Calculations on Hg2SeTe (space group P3m1) (uniaxially strained by +1.5% along [1-100]) with PBEsol (remark: without LO-TO splitting) yield a top zone-centre optical mode of 166 cm-1.

Calculations on CsRbK2CdAs2 (space group R3m) with r2SCAN (remark: without LO-TO splitting) yield a top zone-centre optical mode of 258 cm-1.

Calculations on Ir3In2Al (space group P4/mmm) (+3.6% (001) biaxial strain, out-of-plane dimension fixed) with PET-OMat-S (machine-learned potential) (remark: without LO-TO splitting) yield a top zone-centre optical mode of 309 cm-1.

Calculations on SrAg2GaGe (space group I4mm) with PBEsol (remark: without LO-TO splitting) yield a top zone-centre optical mode of 209 cm-1.

Calculations on HfCu4ZnAl2 (space group P4/mmm) with HSE06 (remark: without LO-TO splitting) yield a top zone-centre optical mode of 291 cm-1.

With r2SCAN, we obtain for BaSi2 (space group P6/mmm) (uniaxially strained by +0.5% along [11-20]) (remark: without LO-TO splitting) a top zone-centre optical mode of 428 cm-1. Experimentally, BaSi2 (orthorhombic, Pnma) has a highest zone-centre phonon of 486 cm⁻¹ (film, Raman microscopy).

Calculations on HfNbMn2 (space group P4/mmm) with r2SCAN (remark: without LO-TO splitting) yield a top zone-centre optical mode of 271 cm-1.

With PBEsol, we obtain for Ca2Rh3Ni (space group R-3m) (remark: without LO-TO splitting) a top zone-centre optical mode of 268 cm-1.

With r2SCAN, we obtain for Rb2ZnGeS4 (space group I-42m) (remark: without LO-TO splitting) a top zone-centre optical mode of 392 cm-1.

Calculations on Li2TeS3 (space group Cc) with r2SCAN (remark: doubtful: it relaxed to a cell whose proportions differ from the given one's by over 8%; without LO-TO splitting) yield a top zone-centre optical mode of 369 cm-1. When Li2TeS3 (P21/c) is measured, the highest zone-centre phonon is 364 cm⁻¹ (powder, FT-Raman spectroscopy).

Calculations on zinc-blende SiGe (space group F-43m) (+0.75% uniaxial strain along [110]) with HSE06 (remark: without LO-TO splitting) yield a top zone-centre optical mode of 422 cm-1. In the lab, Si0.5Ge0.5 (diamond-type random alloy, Fd-3m) shows a highest zone-centre phonon of 490 cm⁻¹ (film, 300 K, Raman scattering).

With PBEsol, we obtain for Mo3PdSe8 (space group R-3) (remark: without LO-TO splitting) a top zone-centre optical mode of 228 cm-1.